DFT (r2SCAN) run on LaCuTe [No. 187] finished: volume per atom = 24.6 Å³ per atom
DFT-PBEsol run on Ga₄Al₃P₄As₃ [No. 160] finished: volume per atom = 21.3 Å³ per atom
PET-OMat-S (machine-learned potential) run on CdCN₂ [No. 166], ε_biax = +3% in the (11-20) plane finished: volume per atom = 14.1 Å³ per atom; vs observed: unstrained CdCN2 (R-3m): volume = 13.10 Å³/atom (diffraction)
DFT (LDA) run on HfAu₅Al [No. 123] finished: volume per atom = 17.5 Å³ per atom
DFT-PBEsol run on D019 Ni₃Sn, ε_biax = +1.6% in the (10-10) plane finished: volume per atom = 12.7 Å³ per atom; vs observed: unstrained Ni3Sn (P63/mmc): volume = 12.89 Å³/atom (diffraction)
SG4 run on CsLiSnBr4Cl2 [C2] finished: volume per atom = 35.8 Å³ per atom
WC run on ReAlSi [I4mm] finished: volume per atom = 13.5 Å³ per atom
PET-OMat-S (machine-learned potential) run on Mn₆InGaC₂ [No. 225] finished: volume per atom = 11.5 Å³ per atom
hybrid DFT (HSE06) run on Sc₂InN₃ [No. 71], at p = 5 GPa finished: volume per atom = 11.5 Å³ per atom
PET-OMat-S (machine-learned potential) run on 2H delafossite YCuO₂, at p = 10 GPa finished: volume per atom = 14.4 Å³ per atom
GFN1-xTB (tight binding) run on SnGeSi₄ [No. 156] finished: volume per atom = 23.9 Å³ per atom
optB88-vdW run on V3Mo5 [Im-3m] finished: volume per atom = 14.8 Å³ per atom
DFT (r2SCAN) run on Rb₂K₂AuICl₂ [No. 10] finished: volume per atom = 38.8 Å³ per atom
DFT (LDA) run on rock-salt BP finished: volume per atom = 9.7 Å³ per atom; vs observed: BP (F-43m): volume = 11.68 Å³/atom (diffraction)
optB88-vdW run on PtInF₆ [No. 12] finished: volume per atom = 14.3 Å³ per atom
r2SCANh run on β-cristobalite SiO₂ [No. 122], ε_biax = +0.8% in the (001) plane finished: volume per atom = 15.2 Å³ per atom; vs observed: unstrained SiO2 (P3221): volume = 12.55 Å³/atom (diffraction)
optB88-vdW run on Al₂Se₅ [No. 12], -3% [010] uniaxial strain finished: volume per atom = 25.0 Å³ per atom
DFT-PBEsol run on LaPdSi [No. 187], -2.4% [1-100] uniaxial strain finished: volume per atom = 21.7 Å³ per atom
DFT (r2SCAN) run on BaCu2 [P6/mmm] finished: volume per atom = 24.6 Å³ per atom
r2SCAN+D3(BJ) run on Sb₂S [No. 129] finished: volume per atom = 26.2 Å³ per atom
r2SCAN+SOC run on Ti₂RhPtGa₂ [No. 187] finished: volume per atom = 14.8 Å³ per atom
DFT (r2SCAN) run on Rb₂AuCuSe₂ [No. 12] finished: volume per atom = 34.3 Å³ per atom
DFT-PBEsol run on CuScSe2 [P3m1] (remark: doubtful: it relaxed to a cell whose proportions differ from the given one's by over 8%) finished: volume per atom = 22.8 Å³ per atom
hybrid DFT (HSE06) run on Mg₂NbIn [No. 123] finished: volume per atom = 19.5 Å³ per atom